Task: estimate the PET-OMAD-S (machine-learned potential) result for ordered Ta0.25Nb0.75N in P-6m2.
Answer: elastic constant C44 187.7 GPa

Q: What does r2SCAN meta-GGA give for rock-salt ZrN in Fm-3m?
A: The elastic constant C44 is 130.3 GPa, the Poisson's ratio (Hill average) is 0.246, the longitudinal speed of sound in a polycrystal is 8.133 km/s, the transverse speed of sound in a polycrystal is 4.721 km/s and the elastic Debye temperature is 680.2 K.
As measured, it has a C44 of 138 GPa (295 K, neutron scattering), a Poisson's ratio of 0.22 (sound velocity) and a Debye temperature of 515 K (B1, calorimetric, computed per mole of metal atoms only, low-temperature specific heat).

Task: estimate the MACE-MPA-0 (machine-learned potential) result for RuCoPt2Si8 in P4mm.
Answer: elastic constant C44 15.13 GPa

Q: What does SevenNet-l3i5 (machine-learned potential) give for ordered Sn0.25Ge0.125Si0.625 in P3m1?
A: The elastic constant C44 is 26.04 GPa.

Task: estimate the PET-MAD-S 1.6 (machine-learned potential) result for Ca2Sb in I4/mmm.
Answer: elastic constant C44 27.23 GPa, Poisson's ratio (Hill average) 0.213, longitudinal speed of sound in a polycrystal 4.681 km/s, transverse speed of sound in a polycrystal 2.826 km/s and elastic Debye temperature 295.1 K

Task: estimate the SevenNet-l3i5 (machine-learned potential) result for InGaAlP3 in P3m1.
Answer: elastic constant C44 30.88 GPa

Q: What does MACE-MPA-0 (machine-learned potential) give for RhCo3Pt in R3m?
A: The elastic constant C44 is 72.32 GPa.

Q: What does DFT (PBE) give for Ga3Al2As4Bi in R3m (remark: doubtful)?
A: The elastic constant C44 is 29.51 GPa, the Poisson's ratio (Hill average) is 0.246, the longitudinal speed of sound in a polycrystal is 4.491 km/s, the transverse speed of sound in a polycrystal is 2.607 km/s and the elastic Debye temperature is 292.9 K.

Task: estimate the DFT (PBE) result for Li3Ge in Fm-3m.
Answer: elastic constant C44 41.14 GPa and Poisson's ratio (Hill average) 0.198

Q: What does PET-OMat-S (machine-learned potential) give for Mg2LaPt9 in R-3m?
A: The elastic constant C44 is 12.08 GPa and the Poisson's ratio (Hill average) is 0.412.

Task: estimate the PET-OMat-S (machine-learned potential) result for CrMn2AlN in P4/mmm.
Answer: elastic constant C44 81.62 GPa, Poisson's ratio (Hill average) 0.278, longitudinal speed of sound in a polycrystal 6.893 km/s, transverse speed of sound in a polycrystal 3.821 km/s and elastic Debye temperature 570.4 K

Task: estimate the EAM (force field) result for CoPt2Cu in R3m.
Answer: elastic constant C44 53.99 GPa, Poisson's ratio (Hill average) 0.360, longitudinal speed of sound in a polycrystal 4.110 km/s, transverse speed of sound in a polycrystal 1.921 km/s and elastic Debye temperature 272.2 K

Task: estimate the r²SCAN+SOC result for L12 ScAl3.
Answer: elastic constant C44 80.16 GPa, Poisson's ratio (Hill average) 0.175, longitudinal speed of sound in a polycrystal 8.032 km/s, transverse speed of sound in a polycrystal 5.039 km/s and elastic Debye temperature 641.8 K
When it is measured, the Poisson's ratio is 0.22 (L1_2, 298 K).

Q: What does DFT (PBE) give for ordered AlAs0.75P0.25 in P-43m?
A: The elastic constant C44 is 53.38 GPa, the Poisson's ratio (Hill average) is 0.254, the Vickers hardness (empirical estimate) is 6.289 GPa, the longitudinal speed of sound in a polycrystal is 6.185 km/s, the transverse speed of sound in a polycrystal is 3.550 km/s and the elastic Debye temperature is 413.8 K.

Q: What does PET-OMat-S (machine-learned potential) give for Cs2AuInI6 in P4/mmm?
A: The elastic constant C44 is 5.82 GPa.

Q: What does MACE-MPA-0 (machine-learned potential) give for RuCoNiSi6 in P3m1?
A: The elastic constant C44 is 41.83 GPa, the Poisson's ratio (Hill average) is 0.406, the longitudinal speed of sound in a polycrystal is 6.412 km/s, the transverse speed of sound in a polycrystal is 2.550 km/s and the elastic Debye temperature is 358.5 K.

Task: estimate the PET-OMat-S (machine-learned potential) result for ordered ZnS0.2Te0.8 in R3m.
Answer: elastic constant C44 18.89 GPa, Poisson's ratio (Hill average) 0.292, longitudinal speed of sound in a polycrystal 3.744 km/s, transverse speed of sound in a polycrystal 2.030 km/s and elastic Debye temperature 223.0 K

Task: estimate the DFT (PBEsol) result for RbGaTe2 in P63/mmc.
Answer: elastic constant C44 12.41 GPa, Poisson's ratio (Hill average) 0.348, longitudinal speed of sound in a polycrystal 2.926 km/s, transverse speed of sound in a polycrystal 1.412 km/s and elastic Debye temperature 149.5 K

Q: What does PET-MAD-S 1.6 (machine-learned potential) give for Rb2TiF6 in P-3m1?
A: The elastic constant C44 is 14.56 GPa, the Poisson's ratio (Hill average) is 0.267, the longitudinal speed of sound in a polycrystal is 3.753 km/s, the transverse speed of sound in a polycrystal is 2.118 km/s and the elastic Debye temperature is 278.8 K.

Task: estimate the PET-OMat-S (machine-learned potential) result for TiNbNi3Al3 in R3m.
Answer: elastic constant C44 47.10 GPa

Task: estimate the SevenNet-0 (machine-learned potential) result for LaTiAl2O6 in P4/mmm.
Answer: elastic constant C44 74.18 GPa

Task: estimate the PET-OMat-S (machine-learned potential) result for YCd4SbO4 in P4/mmm.
Answer: elastic constant C44 29.95 GPa

Task: estimate the SevenNet-0 (machine-learned potential) result for CoCuAl2 in P4/mmm.
Answer: elastic constant C44 38.36 GPa, Poisson's ratio (Hill average) 0.374, longitudinal speed of sound in a polycrystal 5.465 km/s, transverse speed of sound in a polycrystal 2.454 km/s and elastic Debye temperature 354.2 K

Task: estimate the DFT (PBEsol) result for InGaAsBi in R3m.
Answer: elastic constant C44 19.73 GPa, Poisson's ratio (Hill average) 0.300, longitudinal speed of sound in a polycrystal 3.440 km/s, transverse speed of sound in a polycrystal 1.839 km/s and elastic Debye temperature 197.2 K